Simulation summary

HSE gives Ta2NbGa2 in P4/mbm a theoretical band gap of 0.00 eV.
r²SCAN gives H substituting for O in stishovite (SiO2) in P42/mnm (12.5% H) a theoretical largest energy gap near the Fermi level of 3.225 eV and a theoretical E_gap (HOMO-LUMO) of 0.000 eV. Experiment gives undoped SiO2 (P42/mnm) an optical gap of 8.75 eV (single crystal, 290 K, optical absorption threshold).
r²SCAN predicts that a neutral Si vacancy (next to 4 Ge, 1 Mo, 1 Si and 4 W) in WMoGeSi3 in P4/mmm (48-atom cell) has a mean outward displacement of first-shell atoms from the defect site of -0.033 Å and a maximum host-atom displacement Δr_max of 0.193 Å.
MACE-MPA-0 (machine-learned potential) predicts that Cd3SnTe4 in Pm-3m has an enthalpy of formation of -0.32 eV/atom.
PBEsol+DMFT gives Bi substituting for Nb in rock-salt NbC in Fm-3m (1 in 16) a largest persistent d-electron local moment in the paramagnet of 0.100 μ_B and a largest instantaneous d-electron local moment of 1.656 μ_B.
HSE06+D3(BJ) predicts that a neutral Ti vacancy (next to 6 Se) in Hf3Ti2Se9Te in P3m1 (45-atom cell, from the pure elements) (remark: doubtful: it includes the strain energy of another functional's geometry) has a formation enthalpy of 5.11 eV.
DFT-LDA predicts that the (10-10) surface plane of ScAgSe2 in P-3m1 (film thickness 16.7 Å) has a valence band maximum below the vacuum level of 5.62 eV.
r²SCAN predicts that the (10-10) surface plane of MgSc2SnO6 in P-3m1 (film thickness 5.8 Å) has a valence band maximum below the vacuum level of 5.79 eV.
optB86b-vdW predicts that neutral N at an interstitial site in NiAu2Zn in P4/mmm (32-atom supercell, referenced to the pure elements) (remark: doubtful: it includes the strain energy of another functional's geometry) has a formation enthalpy of 1.88 eV.
r²SCAN+D4 predicts that AgInBi in Immm has a density of electronic states g(E) within roughly 0.2 eV on either side of the Fermi level of 0.399 states/eV per atom.
GGA-PBEsol gives the (0 1 0) surface plane of SnGe2Te6 in C2/c (film thickness 12.3 Å) a theoretical band gap of 0.00 eV.
vdW-DF-C09 predicts that a neutral In-on-La antisite (next to 3 Ge and 4 In) in La2InGe in Amm2 (28-atom supercell, referenced to the pure elements) (remark: doubtful: it includes the strain energy of another functional's geometry) has a formation enthalpy of 1.19 eV.
PET-OMAD-S (machine-learned potential) predicts that a W-for-Ti substitution (next to 8 Ti and 4 Zn) in Ti4AuZn in P4/mmm (1 out of 16) has a substitution energy E_sub of 0.84 eV.
HSE predicts that Y2Fe2In in P2/m has a density of electronic states g(E) within roughly 0.4 eV on either side of the Fermi level of 0.513 states/eV per atom.
r²SCAN+SOC gives a Mg-for-Ga substitution (site 1 of 3) in Ga3Al5N7As in Cm (1 out of 6) (remark: doubtful: it includes the strain energy of another functional's geometry) a substitution energy E_sub of -0.84 eV.
r²SCAN predicts that a Ru-for-Ir substitution (next to 12 Ir) in NbIr7 in Fm-3m (1 out of 28) (remark: doubtful) has a substitution energy E_sub of -0.26 eV.
DFT-LDA gives a Ga-for-Mg substitution in Mg2ZrO4 in I41/amd (1 out of 8) (remark: doubtful: it includes the strain energy of another functional's geometry) a substitution energy E_sub of 4.37 eV.
r²SCAN predicts that a Fe-for-Ni substitution (site 2 of 7) in PdNi7Ge4 in Pm (1 out of 14) has a density of electronic states g(E) within roughly 0.4 eV on either side of the Fermi level of 0.473 states/eV per atom.
rev-vdW-DF2 gives the (100) surface of CaAg3In in I4mm (8.2 Å film) an E_vac − EF of 3.88 eV.
r²SCAN gives ordered AlAs0.5Sb0.5 in Cm a density of electronic states g(E) within roughly 0.4 eV on either side of the Fermi level of 0.274 states/eV per atom.
HSE predicts that a La-for-Y substitution (next to 1 C, 2 P and 3 S) in Y8CP3S4 in R-3m (1 out of 16) has a density of electronic states g(E) within roughly 0.4 eV on either side of the Fermi level of 0.237 states/eV per atom.
GGA-PBEsol gives Fe substituting for Mn (8-fold site) in La3Mn2Sb3O14 in R-3m (1 in 4) a total spin moment per cell of 19.02 μ_B and a maximum local spin moment of 4.230 μ_B.
r²SCAN gives the (100) surface of Mn2Fe5Al in I4/mmm (3.9 Å film) a density of electronic states g(E) within roughly 0.2 eV on either side of the Fermi level of 1.015 states/eV per atom, a spin polarization near the Fermi level of -56.18 % and a maximum local spin moment of 3.704 μ_B.
MACE-MPA-0 (machine-learned potential) gives a neutral Al vacancy in InGa2AlAs4 in I-42m (32-atom cell, from the pure elements) a formation enthalpy of 2.52 eV.
r²SCAN+SOC gives a (0001) film of Li (about 15 Å thick, with Ag for the outermost Li) an E_vac − EF of 3.89 eV.
HSE predicts that scheelite-type CsTcO4 in I41/a has a theoretical minimum vertical band gap of 5.346 eV.
HISS gives In7RuSb8 in P-4m2 (two solute atoms far from each other) a total spin moment per cell of 2 μ_B and a maximum local spin moment of 0.889 μ_B.
HSE03 gives SnZnO2 in Pm a theoretical band gap of 1.64 eV.
MACE-MPA-0 (machine-learned potential) predicts that P substituting for As in HfZrAs2S2 in C2 (1 in 10) has a substitution energy E_sub of -0.33 eV.
DFT-LDA gives the (1 0 0) surface plane of TaMnPt2 in I4/mmm (film thickness 7.7 Å) a net magnetic moment μ of 0.71 μ_B/atom.
PET-OMat-S (machine-learned potential) gives Mn3Fe4Co2Ni in Pmmm an atomic volume of 11.3 Å^3/atom.
GGA-PBEsol predicts that the (0 0 1) surface plane of Fe2Al in I41/amd (film thickness 22.3 Å) has a γ_surf of 1.92 J/m^2.